formula	symmetry	system	functional	remark	result	experiment
In2 N5 Sc3	R-3m	-	PBEsol	-	density 6.146 g/cm3; nearest-neighbor distance averaged over all atoms 2.262 Å; cell parameter a 3.222 Å; c-axis length 39.18 Å; average of the 6 shortest interatomic distances from the In site 2.307 Å	-
Bi1 Fe1 Te3	Pm-3m	-	PET-OMat-S (machine-learned potential)	-	average volume per atom 26.8 Å^3/atom	-
Mg2 O3 Zn1	P-6m2	+1% biaxial strain parallel to (0001), zero out-of-plane strain	PBE	-	directional harmonic mean hole mass ⟨1/mh*⟩⁻¹ 1.762 m₀; E_strain 1.858 meV per atom; average in-plane stress (tensile positive) 2.826 GPa	-
half-Heusler ErNiSb	-	(001) plane strained biaxially by -0.75%	PBEsol	-	average volume per atom 20.2 Å^3/atom	unstrained ErNiSb (F-43m): volume 20.55 Å³/atom (diffraction)
Rh1 Si1	P21/c	-	PBE	-	average volume per atom 13.4 Å^3/atom	volume 13.04 Å³/atom (diffraction)
Bi4 S3 Te3	P2/m	-	PBE+D3(BJ)	-	lowest ω_opt(Γ) (< 0 if imaginary) 30.27 cm-1	-
Pd1 S4 Zr1	P2/m	-	rVV10	doubtful: the gap is so narrow that the bands may be crossed or inverted	calculated smallest valence-to-conduction band gap at the same k-point 0.437 eV	-
PbSrSn2O6	P4mm	-	SevenNet-0 (machine-learned potential)	-	formation energy from the elements -1.81 eV atom⁻¹	-
fluorite-type CoSi2	-	-	PW91	-	average volume per atom 12.8 Å^3/atom	volume 12.87 Å³/atom (diffraction)
Cu2 Ta1 Zr1	Pmma	-	EAM (force field)	doubtful: it relaxed to a cell whose proportions differ from the given one's by over 8%	lowest ω_opt(Γ) (< 0 if imaginary) -54.88 cm-1	-
Ge1 Sn1	P3m1	(0001) plane strained biaxially by +1%	PET-OMAD-S (machine-learned potential)	-	E_strain 1.661 meV per atom; average in-plane stress (tensile positive) 0.923 GPa	-
CsZnAs3O6	R3	-	PBE0@PBE	-	calculated VBM–CBM gap 5.02 eV	-
K2Te3	Pnma	+3.6% shear strain between [010] and [001]	PET-OMat-S (machine-learned potential)	-	E_strain 0.890 meV per atom; shear stress component 0.194 GPa	-
C2 Na1 O6 Y1	C2	-	MACE-MPA-0 (machine-learned potential)	-	isotropic shear modulus μ (Hill approximation) 20.74 GPa; Young's modulus (Voigt–Reuss–Hill average) 54.89 GPa	-
F1 P1 Sn1	P3m1	using the SnAsF cell parameters	PBE	-	calculated smallest valence-to-conduction band gap at the same k-point 1.073 eV	-
Ag1 Cu2 Ni1	R3m	-	EAM (force field)	without LO-TO splitting	highest-frequency Γ mode without LO–TO splitting 255 cm-1	-